Simulation summary

| Crystal | Space group | Case | Functional | Remark | Result | experiment |
|---|---|---|---|---|---|---|
| intermetallic NiCu₂Sn₄(0001) slab | R3̄m | thickness t = 8.8 Å | r²SCAN | - | mean distance to the nearest neighbour 2.581 Å; distance between the film's outermost nuclei 6.963 Å; shortest distance between two atoms 2.470 Å | - |
| HfZr2SiC4 | P3m1 | (11-20) surface, 5.2 Å film | HSE06 | - | mean distance to the nearest neighbour 1.959 Å; distance between the film's outermost nuclei 3.724 Å; shortest distance between two atoms 1.695 Å | - |
| intermetallic Mg₅YAg₆(001) slab | P2/m | thickness t = 14.2 Å | r²SCAN | - | work function 4.1 eV | - |
| intermetallic Ti₂MoMn₃ | P4/mmm | - | WC | doubtful: it includes the strain energy of another functional's geometry | formation energy -0.2 eV/atom | - |
| L12 TaRh₃ | - | Al_Rh center, 16.7% Al doping | optB88-vdW | - | density of states within about 0.4 eV of the Fermi level 0.573 states/eV per atom | - |
| Pd₇InSb₂As₂ | C2/m | Sbᵢ[0] center, 48-atom supercell, elemental reference states | HSE06 | doubtful: it includes the strain energy of another functional's geometry | formation energy 0.5 eV | - |
| LaTaN₂O(110) slab | Pmc2₁ | thickness t = 9.9 Å | MACE-MPA-0 (machine-learned potential) | - | surface energy 1.5 J/m2 | - |
| barium calcium bromide (BaCa₂Br₆) | P3̄1m | Ba_Ca[0] center, 27-atom supercell, elemental reference states | r²SCAN | - | formation energy -0.1 eV | - |
| Ti3AlC | R-3m | Cl substituting for C, 1 in 7 | BEEF-vdW | - | density of states within about 0.4 eV of the Fermi level 0.888 states/eV per atom | - |
| intermetallic Sc₃Au₂Cu | P4/mmm | - | TM | - | density of states within about 0.2 eV of the Fermi level 0.721 states/eV per atom | - |
| Sc2GaAl5N8 | Cm | neutral Al vacancy (site 3 of 4), 32-atom cell | r²SCAN | - | largest spin moment on one atom 0.571 μB | - |
| potassium manganese chloride (K₂MnCl₆) | Fm3̄m | - | PBEsol | - | volume 24 Å³/atom | volume = 24.92 Å³/atom (diffraction) |
| SnGe₂STe₂ | P3m1 | Te_S[0] center, 24-atom supercell, elemental reference states | MS0 | doubtful: it includes the strain energy of another functional's geometry | formation energy 0.2 eV | - |
| BaLaAuTe3 | Cmcm | - | HSE06 | - | calculated widest gap near the Fermi level 1.413 eV; calculated gap between filled and empty levels 1.413 eV | - |
| TiTaMoRh | F-43m | - | optB86b-vdW | - | calculated band gap 0.0 eV | - |
| intermetallic La₅Ga₂ | C2/c | - | PBEsol | - | volume 29 Å³/atom | - |
| intermetallic AuZn₄Ga | P4/mmm | Ge_Ga center, sublattice concentration 1/4 | SevenNet-0 (machine-learned potential) | - | substitution energy 0.4 eV | - |
| Zr₄SO₃H₄Br₄ | R3m | - | r2SCAN+D3(BJ) | - | mean electron effective mass 1.74 m_e | - |
| YLu2Au5 | Amm2 | - | r²SCAN | - | transverse speed of sound in a polycrystal 1.637 km/s; elastic Debye temperature 197.3 K | - |
| MnCN₂ | R3̄m | O_N center, sublattice concentration 1/16 | r²SCAN | - | lattice constant a 3.311 Å; lattice constant c 14.38 Å; mean distance from the doped site to its nearest neighbour 1.213 Å; change in volume per atom -0.124 % | - |
| gadolinium ruthenium oxide (GdRuO₄) | P2₁/c | - | PBEsol+SOC | not the ground state | net magnetic moment 1.1 μB/atom | - |
| intermetallic HfCo₂Al₅(100) slab | I4/mmm | thickness t = 5.9 Å | HSE06 | - | calculated band gap 0.0 eV | - |
| intermetallic MgPd₂In | P4/mmm | - | HSE06 | - | density of states within about 0.4 eV of the Fermi level 0.265 states/eV per atom | - |
| SrSb₂O₆ | C2/m | - | G0W0+BSE | - | binding energy of the lowest direct exciton 0.741 eV; energy of the lowest bright exciton 4.236 eV; refractive index at 589 nm with excitons 1.831 | - |
| delafossite PdCoO2 | R-3m | B substituting for Co, 1 in 7 | rMS-RPBEl | - | density of states within about 0.4 eV of the Fermi level 0.189 states/eV per atom | - |
| intermetallic MnGa₅ | I4/mcm | Zn_Ga center (9-fold site), sublattice concentration 1/20 | MACE-MPA-0 (machine-learned potential) | - | substitution energy 0.2 eV | - |
| cadmium zirconium titanium oxide (Cd₈Zr₃TiO₁₆) | P2 | - | r²SCAN | - | hole mass (harmonic mean over directions) 1.677 m_e; median energy of the optical transitions 7.354 eV; energy of mixing from Cd2TiO4 and Cd2ZrO4 in the P4322 structure 3.655 meV/atom | - |
| barium antimonide (Ba₄Sb₃) | I4̄3d | Sr_Ba center, sublattice concentration 1/16 | MACE-MPA-0 (machine-learned potential) | - | substitution energy 0.1 eV | - |
| Nb₆C₃N | R3 | V_C[0] center (site 2 of 3), 40 atoms/cell | r²SCAN | - | density of states within about 0.4 eV of the Fermi level 0.406 states/eV per atom | - |
| nickel silver zinc fluoride (Ni₂AgZnF₈) | Cmmm | Ag_Ni[0] center, 24 atoms/cell | r²SCAN | not the ground state; doubtful: the average over energy may be far from the value at the Fermi level itself, and can even change the other way | density of states within about 0.4 eV of the Fermi level 0.422 states/eV per atom; spin polarisation near the Fermi level -29.21 % | - |
| intermetallic BaCoGa₄ | Pmma | Ni_Co center, sublattice concentration 1/4 | PBEsol | - | substitution energy -0.3 eV | - |
| AlInSi2S6 | P312 | - | r2SCAN+D3(BJ) | - | hole mass (harmonic mean over directions) 1.855 m_e; shear modulus (Hill average) 21.87 GPa; Young's modulus (Hill average) 55.38 GPa; energy of mixing from InSiS3 and AlSiS3 in the P-31m structure 9.077 meV/atom; Poisson's ratio (Hill average) 0.266 | - |